Simulation summary

CaSnSiO5 (C2/c) by HSE06+D3 → high-frequency dielectric constant 3.10
NaV2O5 (Pmmn), on the r2SCAN+U structure by r2SCAN+U with independent particles and G0W0's gap → high-frequency dielectric constant 5.76 [expt.: electronic permittivity 7.7 (single crystal, along b, 300 K, oscillator fit to infrared reflectivity)]